r²SCAN gives Rb2AuF5 (space group P4/mmm) (remark: doubtful: two programs disagree under PBEsol) a length of lattice vector c of 4.911 angstrom.
r²SCAN gives FeNi3Al4 (space group P4/mmm) (+2.4% biaxial strain in the (100) plane) a length of lattice vector c of 11.66 angstrom, a crystallographic density D_x of 5.898 g/cm3, a ⟨d_NN⟩ of 2.485 angstrom, a minimum distance from Fe to its nearest neighbors of 2.453 angstrom, a longest Fe bond length in the first coordination shell of 2.453 angstrom and a strain perpendicular to the (100) plane of -2.226 %.
r²SCAN predicts that Pb₂HfTiO₆ (space group R3) (remark: doubtful: two programs disagree under PBEsol) has a length of lattice vector c of 20.53 angstrom.
r²SCAN predicts that BaCdIn3 (space group I-4m2) (-2% uniaxial strain along [100]) has a length of lattice vector c of 12.45 angstrom, a crystallographic density D_x of 6.778 g/cm3, a ⟨d_NN⟩ of 3.059 angstrom, a minimum distance from Ba to its nearest neighbors of 3.705 angstrom, a longest Ba bond length in the first coordination shell of 3.974 angstrom and an average lateral strain of 0.464 %.
r²SCAN predicts that magnesium tin nitride (MgSnN₂) (space group I-42d) (uniaxial strain ∥ [100]: +1%) has a length of lattice vector c of 9.530 angstrom, a crystallographic density D_x of 5.081 g/cm3, a ⟨d_NN⟩ of 2.081 angstrom, a minimum distance from N to its nearest neighbors of 2.077 angstrom, a longest N bond length in the first coordination shell of 2.096 angstrom and an average lateral strain of -0.371 %.
HSE06 gives CsRbSn2O3 (space group R-3m) (-0.8% biaxial strain in the (10-10) plane) a length of lattice vector c of 16.20 angstrom, a crystallographic density D_x of 4.751 g/cm3, a ⟨d_NN⟩ of 2.358 angstrom, a minimum distance from Sn to its nearest neighbors of 2.044 angstrom, a longest Sn bond length in the first coordination shell of 2.050 angstrom and a strain perpendicular to the (10-10) plane of 0.273 %.
r²SCAN gives ordered Ba₀.₅Ca₀.₅F (space group R-3m) (uniaxial strain ∥ [11-20]: +1.6%) a length of lattice vector c of 18.84 angstrom, a crystallographic density D_x of 3.378 g/cm3, a ⟨d_NN⟩ of 2.355 angstrom, a minimum distance from Ca to its nearest neighbors of 2.245 angstrom, a longest Ca bond length in the first coordination shell of 2.245 angstrom and an average lateral strain of -0.499 %.
When unstrained Ni3C (rhombohedral, R-3c) is measured, a = 4.553, c = 12.92 Å (hexagonal axes). When unstrained Ni3C (trigonal, R-3c) is measured, the density is 7.957 g/cm³. r²SCAN gives Ni3C (space group R-3c) (+1% biaxial strain in the (10-10) plane) a length of lattice vector c of 12.95 angstrom, a crystallographic density D_x of 8.082 g/cm3, a ⟨d_NN⟩ of 1.868 angstrom, a minimum distance from Ni to its nearest neighbors of 1.867 angstrom, a longest Ni bond length in the first coordination shell of 1.876 angstrom and a strain perpendicular to the (10-10) plane of -1.156 %.
r²SCAN predicts that Ca₂ZnO₂I₂ (space group C2/m) (remark: doubtful: two programs disagree under PBEsol) has a length of lattice vector c of 8.398 angstrom.
r²SCAN gives Mg₂ZnN₂ (space group I4/mmm) (uniaxial strain ∥ [100]: -2%) a length of lattice vector c of 12.19 angstrom, a crystallographic density D_x of 4.050 g/cm3, a ⟨d_NN⟩ of 1.965 angstrom, a minimum distance from Zn to its nearest neighbors of 1.835 angstrom, a longest Zn bond length in the first coordination shell of 1.835 angstrom and an average lateral strain of 0.171 %.
r²SCAN predicts that Zn3MoO6 (space group R3) (+2% biaxial strain in the (0001) plane) (remark: doubtful: two programs disagree under PBEsol) has a length of lattice vector c of 14.23 angstrom and a strain perpendicular to the (0001) plane of 2.368 %.
r²SCAN gives Ba₂MnZn₂P₂O₂ (space group I4/mmm) (remark: doubtful: two programs disagree under PBEsol) a length of lattice vector c of 19.17 angstrom.
HSE06 predicts that Hg₂Mg₂Se₃Te (space group P-4m2) (biaxially strained by +0.8% in the (100) plane) has a length of lattice vector c of 12.23 angstrom, a crystallographic density D_x of 5.731 g/cm3, a ⟨d_NN⟩ of 2.651 angstrom, a minimum distance from Hg to its nearest neighbors of 2.694 angstrom, a longest Hg bond length in the first coordination shell of 2.809 angstrom and a strain perpendicular to the (100) plane of -0.706 %.
r²SCAN predicts that SrZn2GaSi (space group I4mm) (+1.6% uniaxial strain along [100]) has a length of lattice vector c of 10.63 angstrom, a crystallographic density D_x of 5.351 g/cm3, a ⟨d_NN⟩ of 2.673 angstrom, a minimum distance from Ga to its nearest neighbors of 2.482 angstrom, a longest Ga bond length in the first coordination shell of 2.598 angstrom and an average lateral strain of -0.322 %.
HSE06 predicts that Na2GeN2 (space group I4/mmm) (+1.5% biaxial strain in the (100) plane) has a length of lattice vector c of 12.68 angstrom, a crystallographic density D_x of 2.877 g/cm3, a ⟨d_NN⟩ of 2.000 angstrom, a minimum distance from Ge to its nearest neighbors of 1.687 angstrom, a longest Ge bond length in the first coordination shell of 1.687 angstrom and a strain perpendicular to the (100) plane of -0.584 %.
r²SCAN gives Mo2O3 (space group R-3c) (+1% uniaxial strain along [11-20]) a length of lattice vector c of 16.75 angstrom, a crystallographic density D_x of 7.588 g/cm3, a ⟨d_NN⟩ of 2.048 angstrom, a minimum distance from O to its nearest neighbors of 2.048 angstrom and a longest O bond length in the first coordination shell of 2.131 angstrom.
r²SCAN gives KMgSb (space group P63/mmc) (remark: doubtful: two programs disagree under PBEsol) a length of lattice vector c of 10.37 angstrom.
Experiment gives V2MoO8 (Cmm2) a = 3.62, b = 19.4, c = 4.13 Å (diffraction, on the paper's own axes). r²SCAN predicts that V₂MoO₈ (space group Cmm2) (biaxially strained by +1% in the (001) plane) (remark: doubtful: two programs disagree under PBEsol) has a length of lattice vector c of 4.075 angstrom, a minimum distance from V to its nearest neighbors of 1.582 angstrom and a strain perpendicular to the (001) plane of -1.689 %.
In the lab, LaOI (P4/nmm) shows a = 4.14, c = 9.14 Å (PbFCl type). r2SCAN+D3(BJ) predicts that lanthanum oxide iodide (LaOI) (space group P4/nmm) (remark: doubtful: two programs disagree under rev-vdW-DF2) has a length of lattice vector c of 9.164 angstrom.
r2SCAN+D3(BJ) predicts that RbH₂I (space group Pmmn) (remark: doubtful) has a length of lattice vector c of 7.903 angstrom.
r²SCAN gives In₆As₅N (space group P31m) (biaxially strained by +1% in the (10-10) plane) a length of lattice vector c of 6.915 angstrom, a crystallographic density D_x of 5.706 g/cm3, a ⟨d_NN⟩ of 2.451 angstrom, a minimum distance from As to its nearest neighbors of 2.606 angstrom, a longest As bond length in the first coordination shell of 2.712 angstrom and a strain perpendicular to the (10-10) plane of -0.784 %.
When unstrained TaNi3 (D022, I4/mmm) is measured, a = 3.627, c = 7.455 Å. r²SCAN gives D022 TaNi₃ (biaxially strained by -2.4% in the (100) plane) a length of lattice vector c of 7.236 angstrom, a crystallographic density D_x of 12.60 g/cm3, a ⟨d_NN⟩ of 2.520 angstrom, a minimum distance from Ni to its nearest neighbors of 2.518 angstrom, a longest Ni bond length in the first coordination shell of 2.592 angstrom and a strain perpendicular to the (100) plane of 2.839 %.
HSE06 gives Ca₄AsSbO (space group I4mm) (biaxially strained by +1.6% in the (100) plane) a length of lattice vector c of 16.42 angstrom, a crystallographic density D_x of 3.540 g/cm3, a ⟨d_NN⟩ of 2.640 angstrom, a minimum distance from Sb to its nearest neighbors of 3.258 angstrom, a longest Sb bond length in the first coordination shell of 3.350 angstrom and a strain perpendicular to the (100) plane of -0.751 %.
r²SCAN gives W₅Mo₄ (space group I4/mmm) (biaxially strained by -3% in the (100) plane) a length of lattice vector c of 3.067 angstrom, a crystallographic density D_x of 15.82 g/cm3, a ⟨d_NN⟩ of 2.701 angstrom, a minimum distance from Mo to its nearest neighbors of 2.700 angstrom, a longest Mo bond length in the first coordination shell of 2.708 angstrom and a strain perpendicular to the (100) plane of 2.288 %.